Simulation summary

r²SCAN predicts that a (111) slab of Sr2GdRuO6 in P21/c, monoclinic has a surface energy of 1.18 J/m².
r²SCAN predicts that Ba2ZnSb2 in Ibam has a formation energy of -1.08 eV per atom.
HSE06+D3 gives C6ON4 in P21/c, monoclinic a volume of 15.0 Å³ per atom. Experiment gives it a volume of 14.86 Å³/atom (100 K, diffraction).
r²SCAN predicts that 3C-SrIrO3 has a shear modulus of 64 GPa and a Young's modulus of 172 GPa.
r²SCAN predicts that Sr3Al3NbSi2O14 in P321, trigonal has a computed band gap of 4.52 eV.
HSE06+D3 gives CdI2-type GeI2 in P-3m1 a computed least direct gap of 2.49 eV, a computed band gap with spin-orbit coupling of 2.32 eV, a density of 5.35 g/cm³ and an energy above competing phases of -66 meV/atom. Measurements on it find a band gap of 2.59 eV (optical measurement).
Boltzmann equation in r²SCAN, with Tl's mass set to 300 predicts that TlPt2Se3 in P-3m1, trigonal (temperature: 300, mass of: Tl, mass: 300.0) has a mean lattice thermal conductivity at 300 K by the Boltzmann equation in r2SCAN, with one element's mass changed of 2.30 W/(m K), a lattice thermal conductivity in its best direction at 300 K by the Boltzmann equation in r2SCAN, with one element's mass changed of 3.27 W/(m K), a lattice thermal conductivity in its worst direction at 300 K by the Boltzmann equation in r2SCAN, with one element's mass changed of 0.37 W/(m K), a ratio of the best direction's lattice thermal conductivity to the worst's at 300 K by the Boltzmann equation in r2SCAN, with one element's mass changed of 8.94, a mean lattice thermal conductivity with one isotope of each element at 300 K by the Boltzmann equation in r2SCAN, with one element's mass changed of 2.40 W/(m K) and a mean width of the phonons, as a share of their frequency, at 300 K by the Boltzmann equation in r2SCAN, with one element's mass changed of 1.58 %.
Monte Carlo on r²SCAN's valleys predicts that zinc aluminum telluride (ZnAl2Te4) in I-4, tetragonal (bands: r2scan, direction: fastest, kelvin: 300, field: 100, length: 50) has an electron mobility along the field by Monte Carlo of 150 cm²/(V s).
r²SCAN predicts that Fe6CuInN2 in Fm-3m, cubic has a volume of 11.3 Å³ per atom.
r²SCAN+rVV10 predicts that MgRhBi in Cmcm, orthorhombic has a volume of 19.3 Å³ per atom.
r²SCAN gives Ba5Si8O21 in Cc, monoclinic a density of 3.88 g/cm³, an energy above competing phases of 3 meV/atom and a cohesive energy of 6.34 eV/atom. As measured, Ba5Si8O21 (C2/c) has a density of 3.93 g/cm³ (Eu-doped).
Boltzmann equation in r²SCAN+U gives TiV2O6 in Cm a share of the lattice thermal conductivity that is tunnelling between modes at 300 K by the Boltzmann equation in r2SCAN+U of 5.19 % and a mean width of the phonons, as a share of their frequency, at 300 K by the Boltzmann equation in r2SCAN+U of 2.38 %.
Boltzmann equation in the hybrid HSE06 predicts that iron(II) oxide (FeO) in C2/c, monoclinic has a share of the lattice thermal conductivity that is tunnelling between modes at 300 K by the Boltzmann equation in HSE06 of 4.42 % and a mean width of the phonons, as a share of their frequency, at 300 K by the Boltzmann equation in HSE06 of 4.10 %.
GGA-PBEsol predicts that ideal beta-cristobalite gallium phosphate has a magnetic moment of 0.00 μB per atom.
r²SCAN gives the (131) surface of Sc5Si6 in Cmmm a surface energy of 1.17 J/m².
r²SCAN predicts that CuZr4S8 in F-43m, cubic has a shear modulus of 32 GPa and a Young's modulus of 83 GPa.
Boltzmann equation in r²SCAN gives double perovskite La2MgGeO6 a share of the lattice thermal conductivity that is tunnelling between modes at 300 K by the Boltzmann equation in r2SCAN of 12.06 %, a ratio of the best direction's lattice thermal conductivity to the worst's at 300 K by the Boltzmann equation in r2SCAN of 1.38, a lattice thermal conductivity in its worst direction at 300 K by the Boltzmann equation in r2SCAN of 2.82 W/(m K), a mean width of the phonons, as a share of their frequency, in r2SCAN at 300 K of 2.9 % and a mean lattice thermal conductivity at 300 K by the Boltzmann equation in r2SCAN of 3.18 W/(m K).
r²SCAN predicts that Hf4NiP in I422, tetragonal has a magnetic moment of 0.00 μB per atom.
r²SCAN gives a (105) slab of Co7Al3 in P4/mmm, tetragonal a work function of 4.85 eV.
r²SCAN gives a (107) slab of Mn2Al in I4/mmm, tetragonal a surface energy of 1.86 J/m².
r²SCAN+rVV10 predicts that a (221) slab of zirconium oxysulfide (ZrOS) in P213, cubic has a surface energy of 1.16 J/m².
r²SCAN+U gives Ca3FeSi2O8 in Pmc21, orthorhombic (remark: without LO-TO splitting) a highest zone-center phonon of 947 cm⁻¹.
r²SCAN gives a (100) slab of cubic perovskite RbPaO3 an ionization energy of 4.27 eV.
r²SCAN+U gives the (101) surface of MnAlSbO5 in Pbam a surface energy of 0.73 J/m².
the Boltzmann equation for a metal (on r²SCAN's electron-phonon coupling, with PBEsol's spin-orbit correction) gives BaAgInSn2 in I4mm, tetragonal a mean free path of electrons at 300 K in r2SCAN, with any correction for spin-orbit coupling of 8.2 nm, a phonon-limited resistivity at 300 K in r2SCAN, with any correction for spin-orbit coupling of 23.02 μΩ cm, a resistivity at 300 K of a square wire 8 nm wide in r2SCAN, with any correction for spin-orbit coupling of 35.4 μΩ cm, a Drude lifetime of the electrons at 300 K in r2SCAN, with any correction for spin-orbit coupling of 8.1 fs, a ratio of the highest to the lowest resistivity by direction of 2.71 and a phonon-limited resistivity at 300 K along the best direction of 18.18 μΩ cm.
r²SCAN+rVV10 gives CdAlSbS in R3m, rhombohedral a shear modulus of 24 GPa and a Young's modulus of 64 GPa.
r²SCAN predicts that Cd3MnTe4 in I-42m has a magnetic moment of 0.00 μB per atom.
Boltzmann equation in r²SCAN gives ordered Mg0.5Zn0.5Te0.5Se0.5 in R3m, rhombohedral a share of the lattice thermal conductivity that is tunnelling between modes at 300 K by the Boltzmann equation in r2SCAN of 0.44 %, a ratio of the best direction's lattice thermal conductivity to the worst's at 300 K by the Boltzmann equation in r2SCAN of 1.33, a lattice thermal conductivity in its worst direction at 300 K by the Boltzmann equation in r2SCAN of 11.43 W/(m K), a mean width of the phonons, as a share of their frequency, at 300 K by the Boltzmann equation in r2SCAN of 0.80 % and a mean lattice thermal conductivity in r2SCAN at 300 K of 14.0 W/(m K).
HSE gives barium magnesium disilicate (Ba2MgSi2O7) in C2/c, monoclinic a computed band gap of 6.32 eV. Experiment gives Ba2MgSi2O7 (phase not stated) a band gap of 7.44 eV (approximate, host of Eu-doped phosphor, photoluminescence excitation).
r²SCAN predicts that a (110) slab of tetracalcium trialuminate (Ca4Al6O13) in I-43m, cubic has an ionization energy of 4.81 eV.
Boltzmann equation in r²SCAN+U predicts that BiFe(BO3)2 in R-3 has a share of the lattice thermal conductivity that is tunnelling between modes at 300 K by the Boltzmann equation in r2SCAN+U of 9.07 % and a mean width of the phonons, as a share of their frequency, in r2SCAN+U at 300 K of 2.4 %.
HSE gives ordered CaTe0.75S0.25 in P-4m2, tetragonal a computed least direct gap of 3.52 eV.